| formula | symmetry | system | theory | remark | result | experimental value |
|---|---|---|---|---|---|---|
| TiSiC2 | R3m | - | revTPSS | doubtful: it includes the strain energy of another functional's geometry | formation energy from the elements -0.14 eV/atom | - |
| NiAs-type MoN | #194 | +1% biaxial strain in the (0001) plane | PET-OMat-S (machine-learned potential) | - | mean atomic volume 10.2 Å^3/atom | unstrained MoN (P63mc): volume = 10.01 Å³/atom (diffraction) |
| ZnAl2O4 spinel | Fd-3m | - | PBEsol | - | calculated band gap 3.97 eV | - |
| Cu$_{5}$Mg$_{2}$ | #139 | -1.5% biaxial strain in the (001) plane | PBE | - | lattice parameter a 3.022 Å; c lattice constant 21.36 Å; volumetric mass density 6.238 g/cc; mean nearest-neighbor separation 2.596 Å; shortest Mg–X distance (X in the first shell) 2.712 Å; longest Mg–neighbour distance in the first coordination sphere 3.370 Å | - |
| PtTiRb$_{4}$Br$_{12}$ | #164 | - | PBE | - | calculated direct gap E$_{g}$,dir 1.341 eV | - |
| MgCO3 | Pnma | - | PBE | - | conduction-band effective mass 1.84 m0 | - |
| ordered NaAuTe$_{0.5}$Se$_{0.5}$ | #99 | - | PET-MAD-S 1.6 (machine-learned potential) | - | lowest q = 0 optical phonon frequency ν$_{opt}$ (minus sign if imaginary) -60.86 cm-1 | - |
| GeInSbSe$_{4}$ | #119 | on the lattice of GeBiSbSe4 | PW91 | doubtful | DOS within ~0.2 eV of E$_{F}$ 0.223 states/eV per atom | - |
| ordered PbZr$_{0.5}$Ti$_{0.5}$O$_{3}$ | #123 | - | PBE | - | harmonic mean of the directional hole effective masses 0.420 m0 | - |
| Re$_{2}$MoO$_{9}$ | #123 | +1% biaxial strain in the (100) plane | MACE-MPA-0 (machine-learned potential) | - | mean atomic volume 14.1 Å^3/atom | - |
| NiCu | I41/amd | +2.25% biaxial strain in the (001) plane | MACE-MPA-0 (machine-learned potential) | - | mean atomic volume 11.5 Å^3/atom | - |
| Mg2GeSiO6 | R3 | - | MACE-MPA-0 (machine-learned potential) | - | Voigt–Reuss–Hill shear modulus 105.6 GPa; E$_{Hill}$ 263.9 GPa; stiffness matrix element C11 372.1 GPa; stiffness matrix element C12 131.6 GPa; stiffness matrix element C13 70.49 GPa; stiffness matrix element C33 309.6 GPa | - |
| BiSbSe3 | Pnma | -2% uniaxial strain along [010] | PET-OMat-S+D3(BJ) (machine-learned potential) | - | elastic strain energy 1.773 meV atom⁻¹; tension-positive uniaxial stress -1.080 GPa | - |
| InB$_{3}$N$_{3}$P | #25 | - | r²SCAN+D3(BJ) | - | mean atomic volume 12.4 Å^3/atom | - |
| CdTe | P6422 | - | PBEsol | doubtful | c lattice constant 10.27 Å | - |
| AuPdSn2 | P3m1 | - | r2SCAN | - | mean atomic volume 21.4 Å^3/atom | - |
| NiAl5 | C2/m | -3% uniaxial strain along [100] | PBE | - | mean atomic volume 14.9 Å^3/atom | - |
| ordered Si$_{0.5}$Ge$_{0.5}$ | #15 | at 1.5 GPa | PBEsol | - | harmonic mean of the directional hole effective masses 0.153 m0 | - |
| TiHf2NbO8 | Pmmm | +2.4% biaxial strain in the (100) plane | SCAN | doubtful: the run may have ended in a false, metastable or unconverged electronic or spin state | net magnetic moment μ 0.02 μB per atom | - |
| WVC2 | Pmm2 | - | revPBE | - | calculated band gap 0.00 eV | - |
| Ga4PN2Sb | I-42m | - | PET-OMAD-S (machine-learned potential) | - | formation energy from the elements -0.07 eV/atom | - |
| TaScSn$_{2}$O$_{6}$ | #225 | - | SevenNet-l3i5 (machine-learned potential) | without LO-TO splitting | highest optical phonon frequency at Γ 826 cm-1 | - |
| ZnAuNiPd | #131 | - | PBEsol | doubtful: the cells may differ in a second way, such as a distortion that only some of them made, so their differences needn't come from the stated change | mean atomic volume 13.7 Å^3/atom | - |
| Cu2Te | C2/c | - | PBE | - | total-energy difference E − E_Fm$\bar{3}$m 9.47 meV atom⁻¹ | - |
| SnGe3S4 | Pm | - | HSE06@PBE | - | calculated direct gap E$_{g}$,dir 1.845 eV | Ge0.75Sn0.25S (Pnma): smallest direct gap = 1.43 eV (nanostructure, diffuse reflectance) |
| CaZnF4 | Cmmm | - | PBE+D3(BJ) | - | calculated direct gap E$_{g}$,dir 5.040 eV | - |
| Sn$_{2}$Cu$_{3}$Ag$_{3}$ | #6 | +2% uniaxial strain along [001] | PBEsol | - | DOS within ~0.2 eV of E$_{F}$ 0.253 states/eV per atom; elastic strain energy 0.775 meV atom⁻¹; tension-positive uniaxial stress 0.882 GPa | - |
| SnSi$_{2}$C$_{3}$ | #156 | - | LDA | doubtful: it includes the strain energy of another functional's geometry | formation energy from the elements 0.65 eV/atom | - |
| NiZn2Te3 | Imm2 | - | MACE-MPA-0 (machine-learned potential) | - | formation energy from the elements -0.30 eV/atom | - |
| calcite-type VBO$_{3}$ | #167 | +1% biaxial strain in the (0001) plane | PBE | - | mean atomic volume 9.2 Å^3/atom | unstrained VBO3 (R-3c): volume = 8.64 Å³/atom (diffraction) |
| Co$_{2}$NiS$_{4}$ | #227 | -0.8% uniaxial strain along [110] | PBE | - | DOS within ~0.4 eV of E$_{F}$ 0.531 states/eV per atom | - |
| HfAl$_{2}$SrO$_{6}$ | #155 | - | SevenNet-0 (machine-learned potential) | without LO-TO splitting | highest optical phonon frequency at Γ 788 cm-1 | - |